Calculated properties

## thortveitite-type Mn2P2O7
r²SCAN+D4 results
cell volume per atom: 11 A^3/atom
lab value: volume 11.45 Å³/atom (diffraction)

## orthorhombic Bi2WO6 [Pca2_1]
PBE+D3 results
a-axis lattice constant: 5.493 Å
unit-cell parameter b: 16.566 Å
unit-cell parameter c: 5.493 Å
lab value: a = 5.437, b = 16.43, c = 5.458 Å (diffraction, on the paper's own axes)

## Ni3S4 [Fd-3m]
revPBE results
Ni spin moment: 0.00 μB

## hcp Ru
RPBE results
cell volume per atom: 14 A^3/atom
lab value: volume 13.55 Å³/atom (diffraction)

## MgNi3C [Pm-3m]
vdW-DF-cx results
longitudinal sound velocity: 6.39 km s⁻¹
S-wave velocity VS: 3.00 km s⁻¹
θD: 441 K
lab value: Debye temperature 280 K (cubic anti-perovskite)

## tetragonal MnSn2 [I4/mcm]
PBE results
a-axis lattice constant: 6.671 Å
unit-cell parameter c: 5.428 Å
lab value: a = 6.66, c = 5.44 Å (CuAl2 type, X-ray diffraction)

## cubic BAs [F-43m]
vdW-DF-cx results
TO phonon frequency at Γ: 685 1/cm
lab value: zone-centre TO phonon 704 cm⁻¹ (zincblende, 11B-dominated mode in natural-isotope BAs, no LO-TO splitting observed, Raman spectroscopy)

## Rb3Sb2Br9 [P-3m1], on the r2SCAN+rVV10 structure
G0W0 from r²SCAN, plus r²SCAN's shift by spin-orbit coupling results
theoretical minimum direct energy gap: 3.04 eV
lab value: optical gap 2.48 eV